{"compound": "α-Zn2V2O7", "system": "+3% (001) biaxial strain, out-of-plane dimension fixed", "method": "HSE06 hybrid DFT", "calculated energy gap [eV]": 4.16}
{"compound": "SrIn2I4", "space_group": "C2/m, #12", "method": "r²SCAN+rVV10", "lowest zone-center optical phonon frequency (negative if imaginary) [cm^-1]": 26.47}
{"compound": "Ag3AlB8", "space_group": "P6/mmm", "system": "on the lattice of Mg3AlB8", "method": "r2SCAN meta-GGA", "DOS within ~0.4 eV of E_F [states/eV per atom]": 0.221}
{"compound": "Pt7Cu", "space_group": "Fm-3m, #225", "method": "HISS", "atomic volume [Å3/atom]": 14.6, "experiment": "volume 14.77 Å³/atom (diffraction)"}
{"compound": "ordered Sc0.25Ga0.25Al0.5N", "space_group": "Cmmm, #65", "system": "uniaxial [100] strain of +0.75%", "method": "optB88-vdW", "calculated energy gap [eV]": 2.20}
{"compound": "Ta2PdSb3", "space_group": "P-4m2, #115", "system": "at the lattice parameters of Zr2PdSb3", "method": "r2SCAN meta-GGA", "remark": "without LO-TO splitting", "highest-frequency Γ mode without LO–TO splitting [cm^-1]": 155}
{"compound": "CuAu-ordered CuInS2", "method": "GGA-PBEsol", "remark": "without LO-TO splitting", "highest-frequency Γ mode without LO–TO splitting [cm^-1]": 304, "experiment": "CuInS2 (I-42d): highest zone-centre phonon 328 cm⁻¹ (infrared spectroscopy)"}
{"compound": "NaAlPH", "space_group": "P6_3mc, #186", "system": "under 10 GPa pressure", "method": "HSE06 hybrid DFT", "calculated minimum direct band gap [eV]": 3.849}
{"compound": "MoV2S6", "space_group": "R-3, #148", "method": "rVV10", "ΔE_f [eV/atom]": -0.89}
{"compound": "ordered RbLiMg0.5Zn0.5Se2", "space_group": "C222, #21", "method": "evGW0@PBEsol", "calculated energy gap [eV]": 3.80}
{"compound": "GaAlInB2N5", "space_group": "Cm, #8", "system": "under biaxial strain of -1.6% in the (001) plane", "method": "GW (G0W0@r²SCAN)", "calculated minimum direct band gap [eV]": 3.333}
{"compound": "InAl3N3As", "space_group": "Pm, #6", "method": "r²SCAN+SOC", "ΔE_f [eV/atom]": -0.81}
{"compound": "alpha-Bi2O3", "system": "under biaxial strain of +0.8% in the (001) plane", "method": "r2SCAN meta-GGA", "remark": "without LO-TO splitting", "highest-frequency Γ mode without LO–TO splitting [cm^-1]": 545}
{"compound": "Ni3Pb", "space_group": "Pm-3m, #221", "system": "at the lattice parameters of Pt3Pb", "method": "r2SCAN meta-GGA", "DOS within ~0.2 eV of E_F [states/eV per atom]": 0.664, "⟨v_F⟩ [10⁵ m/s]": 3.347, "spin polarization near the Fermi level [%]": -27.13, "maximum spin magnetic moment on a single atom [μ_B]": 0.642}
{"compound": "NiV", "space_group": "Pm-3m, #221", "system": "at the lattice parameters of MoV", "method": "GGA-PBEsol", "net magnetic moment μ [μ_B/atom]": 0.98}
{"compound": "SrMg7O8", "space_group": "P3m1, #156", "method": "MACE-MPA-0+D3(BJ) (machine-learned potential)", "K_0 [GPa]": 107}